Simulation summary

GGA-PBE gives RhCo in P3m1, trigonal (biaxial ε∥ = -2.4%, (0001) plane) a calculated bandgap energy of 0.00 eV.
GFN1-xTB (tight binding) predicts that PbSi7C8 in P3m1, trigonal (at 10 GPa) has a calculated bandgap energy of 1.48 eV.
PBE0@PBE gives calcite calcium carbonate in R-3c, rhombohedral a calculated bandgap energy of 7.93 eV.
AM05 gives Nb6CN2 in P-3m1, trigonal (-3% biaxial (0001) strain at constant perpendicular cell length) a calculated bandgap energy of 0.00 eV.
HSE predicts that WMoO6 in Pmc2_1, orthorhombic (uniaxially strained by +1% along [010]) has a calculated bandgap energy of 2.85 eV.
r²SCAN predicts that Ba2PbHfO6 in Fm-3m (on the lattice of Ba2PbTiO6) has a calculated bandgap energy of 3.45 eV.
HSE06@PBE gives potassium hexachlorotellurate (K2TeCl6) in Fm-3m, cubic a calculated bandgap energy of 3.00 eV.
HSE06@PBE predicts that SrAl2ZrO6 in R32, rhombohedral has a calculated bandgap energy of 5.56 eV.
HSE06@PBE predicts that PbGePAs in R3m, rhombohedral has a calculated bandgap energy of 0.78 eV.
GGA-PBE predicts that SrNbO3 in Pm-3m, cubic (at 10 GPa) has a calculated bandgap energy of 0.00 eV.
PBE0@PBE predicts that CsKGe2Br6 in Pm, monoclinic (fixed CsRbGe2Br6 cell) has a calculated bandgap energy of 4.73 eV.
revPBE predicts that HfZr3S8 in I-42m, tetragonal (at 1.5 GPa) has a calculated bandgap energy of 0.89 eV.
GGA-PBE predicts that GeSi3O8 in C2 has a calculated bandgap energy of 4.65 eV.
WC predicts that In2AlGaO6 in Cm, monoclinic (biaxial ε∥ = +4.5%, (100) plane) has a calculated bandgap energy of 1.41 eV.
HSE predicts that In3AlSb3As in Pm, monoclinic (uniaxially strained by +3.6% along [010]) (remark: doubtful: the gap is so narrow that the bands may be crossed or inverted) has a calculated bandgap energy of 0.11 eV.
GGA-PBE predicts that LaBiSc2O6 in P4/mmm, tetragonal has a calculated bandgap energy of 1.76 eV.
DFT-LDA gives TaSnS3Se in P3m1, trigonal a calculated bandgap energy of 0.00 eV.
HSE06@PBE gives GeSi3 in P2/m (+1.6% biaxial strain in the (001) plane) (remark: doubtful: a single step from semilocal orbitals may not be sound here) a calculated bandgap energy of 0.60 eV.
PW91 predicts that WC-type molybdenum phosphide has a calculated bandgap energy of 0.00 eV. Experimentally, MoP (P-6m2) has a band gap of 0 eV (a metal, no gap).
GW (G0W0@PBE) gives SnGeO4 in Cmmm, orthorhombic (biaxial ε∥ = +2%, (001) plane) a calculated bandgap energy of 2.37 eV.
GW (G0W0@PBE) predicts that Mg2SnSiO6 in Cm, monoclinic has a calculated bandgap energy of 4.53 eV.
DFT-LDA gives InGaAlSb3 in P6_3mc, hexagonal a calculated bandgap energy of 0.00 eV.
optB88-vdW gives Mo2STe3 in Imm2 (-0.5% biaxial strain in the (010) plane) a calculated bandgap energy of 0.41 eV.
GGA-PBEsol predicts that HfMoN2 in P-6, hexagonal (uniaxially strained by +3% along [0001]) has a calculated bandgap energy of 0.00 eV.
PBEsol0 predicts that ScY3O6 in R3 (on the lattice of ScIn3O6) has a calculated bandgap energy of 7.15 eV.
GGA-PBE predicts that Na2InAlCl6 in P4/mmm has a calculated bandgap energy of 0.00 eV.
DFT-LDA gives Pb2SSe in Amm2, orthorhombic a calculated bandgap energy of 0.56 eV. When PbS0.5Se0.5 (alloy, Fm-3m) is measured, the band gap is 0.33 eV (300 K).
HSE06@PBE predicts that Tl2SnSe3 in P-1, triclinic (fixed K2SnSe3 cell) has a calculated bandgap energy of 1.58 eV. In the lab, unstrained Tl2SnSe3 (Pnma) shows a band gap of 1.3 eV.
GGA-PBEsol predicts that a two-dimensional (2D) nanosheet of Ti2S3Se has a calculated bandgap energy of 0.32 eV.
GW (G0W0@PBE) gives GeSiO4 in Cmmm, orthorhombic (uniaxially strained by +1.5% along [100]) a calculated bandgap energy of 4.95 eV.
GW (G0W0@PBE) predicts that wurtzite indium phosphide has a calculated bandgap energy of 1.06 eV. When InP (P63mc) is measured, the band gap is 1.42 eV (nanostructure, 300 K, photoluminescence).
HSE gives CuGaPCl in R3m a calculated bandgap energy of 2.55 eV.